Computed values

SevenNet-0 (machine-learned potential) gives zinc-blende SiGe an E_form of -0.01 eV atom⁻¹.
PBE+D3(BJ) gives a freestanding sheet of rhombohedral GaS [R-3m, no. 166] (1 layer) an ionization potential (IP) of 6.22 eV. As measured, GaS (P63/mmc) has an ionisation energy of 6.5 eV (ultraviolet photoemission in ultrahigh vacuum).
HSE06@PBE gives PbHgSe2 [R3m] a calculated direct gap Eg,dir of 1.221 eV.
RPBE gives trigonal CaAl2Si2(11-20) [P-3m1, no. 164] (6.2 Å film) (remark: doubtful: it includes the strain energy of another functional's geometry) a specific surface energy of 0.86 J/m2.
GW (G0W0@PBE) predicts that monoclinic Tl3AsSeS2 [Cm, no. 8] has a calculated band gap of 1.69 eV.
DFT-r2SCAN predicts that a thin film exposing the (10-10) face of ZrN (about 8 Å thick, with V for the outermost Zr) has a density of electronic states g(E) within roughly 0.2 eV on either side of the Fermi level of 0.318 states/eV per atom, a spin polarisation in the vicinity of the Fermi level of 18.93 % and a largest on-site spin moment of 1.785 Bohr magnetons.
DFT-HSE06 predicts that Ga substituting for Zn (next to 2 S, 1 Se and 1 Te) in Zn6SeS2Te3 [P31m] (1 in 18) has a largest on-site spin moment of 0.182 Bohr magnetons.
DFT (LDA) gives C [Fmmm] a calculated gap between the highest occupied and lowest unoccupied levels of 0.022 eV.
PBE0@PBE gives a freestanding sheet of Bi2OS2 a calculated largest Eg near the Fermi energy of 2.059 eV and a calculated gap between the highest occupied and lowest unoccupied levels of 2.059 eV.
HSE06@PBE predicts that a freestanding sheet of delta-GaSe [P6_3mc, no. 186] (3 layers) has a calculated direct gap Eg,dir of 1.973 eV. Experiment gives GaSe (P63mc) a band gap of 3.5 eV (film, 1 layer, 77 K, scanning tunnelling spectroscopy).
DFT-PBE gives trigonal Cd2SeTe(11-20) [P3m1, no. 156] (6.8 Å film) a mean nearest-neighbour (NN) spacing of 2.674 Å, a z_max − z_min of the slab's atomic positions of 5.057 Å and a separation of the closest pair of atoms of 2.600 Å.
DFT-PBE gives α-HGaO2(010) (4.5 Å film) a calculated band gap of 2.84 eV. In experiments on HGaO2 (α, orthorhombic, Pnma), the optical gap is 5.27 eV (direct allowed, sol-gel film on quartz annealed at 300 C, UV-VIS absorption).
DFT-PBEsol gives trigonal TiWC(11-20) [P3m1, no. 156] (6.0 Å film) a mean nearest-neighbour (NN) spacing of 2.046 Å, a z_max − z_min of the slab's atomic positions of 4.555 Å and a separation of the closest pair of atoms of 1.988 Å.
DFT-PBEsol gives monoclinic TiW2VO8 [Cm, no. 8] a mean interatomic distance between titanium and its 5 nearest neighbouring atoms of 1.960 Å and a mean interatomic distance between tungsten and its 5 nearest neighbouring atoms of 1.942 Å.
DFT (LDA) predicts that a sheet of PdPtCl4 [Pc] (2 layers) (remark: doubtful: it includes the strain energy of another functional's geometry) has a cleaving energy of 0.22 J/m2.
PBE+D3(BJ) predicts that neutral antisite S on the In sublattice (S_In) in trigonal InGa3Se2S2 [P3m1, no. 156] (32-atom cell, from the pure elements) has a formation energy of 2.27 eV.